[PBEsol] Ga₂AlSbAs₂ (Imm2), (100) slab, film thickness 6.2 Å (remark: doubtful): work function = 4.8 eV
[r2SCAN+D3(BJ)] W₂SSe₃ (C2/m), sheet, 2 layers thick: CBM depth below vacuum = 3.9 eV
[PBE] kesterite Ag₂ZnSiSe₄, (100) slab, film thickness 15.0 Å: mean nearest-neighbour (NN) spacing = 2.392 angstrom, film thickness measured between the outermost atomic centers = 15.36 angstrom, shortest nearest-neighbor distance = 2.216 angstrom
[PBE] Nb4PBr (P4mm), (110) surface, 4.8 Å film: mean nearest-neighbour (NN) spacing = 2.582 angstrom, film thickness measured between the outermost atomic centers = 3.686 angstrom, shortest nearest-neighbor distance = 2.510 angstrom
[PBE] NbBi (I41md): theoretical band-gap energy = 0.0 eV
[r²SCAN] BiRuO₃ (R3c), (112̄0) slab, film thickness 8.7 Å: D(E) averaged from about 0.2 eV below to about 0.2 eV above EF = 0.652 states/eV per atom
[WC] SnBiSbTe₄ (R3m), sheet, 1L: theoretical band-gap energy = 0.7 eV
[r²SCAN] TaNbAsP (Pc), (010) slab, film thickness 14.3 Å (remark: doubtful: the gap is so narrow that the bands may be crossed or inverted): theoretical direct gap Eg,dir = 0.138 eV
[PBE] CuAl2-type Ta₂Ni (I4/mcm), (101) slab, film thickness 7.7 Å: surface energy = 2.7 J/m²
[PBE] BaSrIn₂O₅ (Cc), neutral indium vacancy (6-fold site), calculated in a cell of 36 atoms (remark: doubtful): total spin magnetic moment of the cell = 1.016 μ_B
[HSE06] FeSi-type ruthenium monosilicide (P2₁3): theoretical widest gap in the density of states around EF = 0.891 eV, theoretical E_LUMO − E_HOMO = 0.891 eV [lab value: band gap 0.31 eV (activated resistivity)]
[vdW-DF-C09] WSeTe (P6̄m2), tungsten-site scandium (next to 6 Se), 1 out of 8 (remark: doubtful: it includes the strain energy of another functional's geometry): ΔE_sub = -1.6 eV
[PET-OMAD-S+D3(BJ) (machine-learned potential)] Al₂PAs (P4̄m2): V/N = 21 Å³ per atom
[r²SCAN] WCrAl₁₀ (P312), aluminum-site zinc (site 2 of 5), 1 out of 30: D(E) averaged from about 0.4 eV below to about 0.4 eV above EF = 0.240 states/eV per atom
[PBE+D3] CdHgSeTe (R3m), (112̄0) slab, film thickness 6.7 Å (remark: doubtful: it includes the strain energy of another functional's geometry): surface energy = 0.3 J/m²
[PBEsol+D3] Al4Te2SeS, sheet: valence band maximum below the vacuum level = 5.6 eV
[PBEsol] Fe₂AlB₂ MAB phase, (100) slab, film thickness 4.3 Å: net magnetic moment μ = 0.5 μB per atom
[optB86b-vdW] MgZnO₂ (Pmc2₁), (010) slab, film thickness 5.6 Å: CBM depth below vacuum = 3.5 eV
[PBEsol] Mg₂Cd₂HgTeSe₄ (C2), (100) slab, film thickness 9.7 Å: CBM depth below vacuum = 4.7 eV
[rVV10] Nb₂W₂MoS₁₀ (Cm): D(E) averaged from about 0.4 eV below to about 0.4 eV above EF = 0.389 states/eV per atom
[HSE06] MgGeTiSnO₆ (R3) (remark: doubtful: it includes the strain energy of another functional's geometry): MgGeSn₂O₆–MgGeTi₂O₆ mixing energy (R3 endmembers as reference) = 2.080 meV atom⁻¹
[PBEsol] Si2N2O (Cmc21), neutral Si vacancy, 30-atom cell: avg. 1NN radial relaxation around the defect (+ outward, − inward) = 0.091 angstrom, largest displacement of a host atom = 0.231 angstrom
[vdW-DF-cx] NaMo₃Se₃ (P6₃/m), (0001) slab, film thickness 11.3 Å (remark: doubtful: it includes the strain energy of another functional's geometry): surface energy = 1.2 J/m²
[PET-OMat-S (machine-learned potential)] Co₂Al₃ (C2/m), (100) slab, film thickness 11.1 Å: surface energy = 1.2 J/m²
[LDA] In2AlGaP2As2 (Fmm2): speed of sound (shear waves, polycrystal) = 2.827 km/s, Debye temperature (elastic) = 327.3 K
[rev-vdW-DF2] Ge2C3Si3 (P3m1) (remark: doubtful: the cell and its end members may not have kept one structure): Ge₅Si₃–C₅Si₃ mixing energy (P3m1 endmembers as reference) = 92.89 meV atom⁻¹
[r²SCAN] TiMoSi (Ima2): a-axis length = 4.949 angstrom, b-axis length = 6.018 angstrom, cell parameter along the c axis = 5.958 angstrom
[SCAN] GaPO4 (I-4), (100) surface, 4.9 Å film: CBM depth below vacuum = 5.1 eV
[PBE] Sr₂HfSnO₆ (I4/m), (100) slab, film thickness 8.5 Å (remark: doubtful: it includes the strain energy of another functional's geometry): surface energy = 1.2 J/m²
[PBE+D3(BJ)] PdTiMoS₆ (Cm), sheet, 1L: D(E) averaged from about 0.2 eV below to about 0.2 eV above EF = 0.237 states/eV per atom
[rev-vdW-DF2] TiGaSb (Fdd2), (100) slab, film thickness 6.6 Å: D(E) averaged from about 0.2 eV below to about 0.2 eV above EF = 0.873 states/eV per atom
[PBEsol] ZrTiSi₄ (Amm2), neutral silicon vacancy (site 4 of 4), calculated in a cell of 30 atoms: avg. 1NN radial relaxation around the defect (+ outward, − inward) = -0.031 angstrom, largest displacement of a host atom = 0.093 angstrom